How well do first-principles methods describe double perovskite Ba2YRuO6?

Curie-Weiss temperature: measured: -571 K (double perovskite) | calculated: r2SCAN -265 K
Lattice constant a: measured: 8.333 Å (295 K, synchrotron X-ray powder diffraction); 8.339 Å (diffraction) | calculated: PBEsol 8.312 Å
Volume: measured: 14.50 Å³/atom (diffraction) | calculated: PBEsol 14.37 Å³/atom; MACE-MPA-0 (machine-learned potential) 15.08 Å³/atom; HSE06 14.4 Å³/atom; r2SCAN+rVV10 14.43 Å³/atom; r2SCAN 14.57 Å³/atom; PBE 14.81 Å³/atom; SevenNet-0 (machine-learned potential) 15.11 Å³/atom